DFT results

Formula	Space group	Case	Theory	Remark	VBM depth below vacuum [eV]	measured
rhombohedral Zn₂Hg₂CdS₅	R3m	(11-20) face, film 4.0 angstroms in thickness	PBEsol	-	5.81	-
rock-salt lithium iodide	-	(110) face, film 10.5 angstroms in thickness	HSE06	-	6.42	LiI (Fm-3m): ionisation energy 7.3 eV (photoemission threshold)
monoclinic PdBa₂PH	P2₁/m	(010) face, film 6.6 angstroms in thickness	LDA	-	2.95	-
CuGeO3	-	sheet	PBEsol	-	6.33	-
tetragonal ScAsS	P4/nmm	(100) face, film 7.3 angstroms in thickness	HISS	-	5.51	-
SnLiBr₃	-	nanosheet	r²SCAN	-	6.66	-
monoclinic Zn₂Cd₃S₅	C2	(100) face, film 13.4 angstroms in thickness	LDA	-	6.00	-
monoclinic ruthenium diselenide (RuSe₂)	C2/m	nanosheet, 1 layer thick	r²SCAN+D3(BJ)	-	5.07	-
orthorhombic InAuTe₂	Pccm	nanosheet, 1 layer thick	HISS	-	6.39	-
orthorhombic CsPO₂H₂	Pnma	(001) face, film 11.9 angstroms in thickness	HSE06	-	6.44	-
AlSiO₃	-	(10-10) thin film, around 8 Å in thickness, indices relative to the ordered structure's axes, outermost O exchanged for S	N12-SX	-	6.33	-
LiCaBi	Pnma	(010) surface, 11.7 Å film	HSE06	-	3.52	-
trigonal Al₂In₂NP₃	P3m1	(11-20) face, film 5.8 angstroms in thickness	HSE12s	-	5.91	-
SiAs2	-	neutral Si vacancy (site 2 of 2) in a sheet, 48-atom cell	HSE06	-	5.74	-
GaNaK₂As₂	-	(010) thin film, ~7 Å thick, outermost K replaced by Rb	HISS	-	2.12	-
CsMnBr3	P63/mmc	(10-10) surface, 19.6 Å film	PBEsol	not the ground state	4.37	-
Ti2TeSe6	-	sheet	r²SCAN+D3(BJ)	-	5.60	-
NbW2AlN4	P3m1	(11-20) surface, 6.0 Å film	r²SCAN	-	3.68	-
orthorhombic cadmium selenide (CdSe)	Pmmn	(100) face, film 10.8 angstroms in thickness	HISS	-	6.63	CdSe (P63mc): ionisation energy 6.6 eV (photoemission threshold)
MgMn2O8	-	sheet	HSE06	-	9.40	-
tetragonal Bi₂Ni₂ZrMg	I-42d	(110) face, film 4.4 angstroms in thickness	PBEsol	-	4.01	-
tetragonal HgCdS₂	P-4m2	(100) face, film 10.4 angstroms in thickness	HISS	-	6.59	-
trigonal Pb₆STe₅	P-3m1	(10-10) face, film 7.8 angstroms in thickness	optPBE-vdW	-	4.88	-
monoclinic MgBrAt	C2/m	nanosheet, number of layers: 2	r²SCAN+D4+SOC	-	5.40	-
Mo4Se7S	R3m	sheet, 1 layer	LDA	doubtful	5.45	-
LaCN2F	-	(110) film, about 13 Å thick (on the ordered crystal's own axes), with Cl for the outermost F	vdW-DF3-opt2	-	6.41	-
monoclinic VMg₂Br₆	C2/m	nanosheet, 1 layer thick	r²SCAN+D3(BJ)	-	5.40	-
Sr2ZnNAs	P21/m	(010) surface, 8.0 Å film	N12-SX	-	3.64	-
monoclinic RhAsTe	P2₁/c	(010) face, film 6.2 angstroms in thickness	r²SCAN	-	4.79	-
Na3TaS4	I-42m	(100) surface, 6.2 Å film	HISS	-	6.39	-
Cd3ZnS4	R3m	(11-20) surface, 4.0 Å film	PBEsol	-	6.02	-
monoclinic Cd₂Sr₃P₄	C2/m	(010) face, film 6.4 angstroms in thickness	LDA	doubtful: the cells may differ in a second way, such as a distortion that only some of them made, so their differences needn't come from the stated change	3.03	-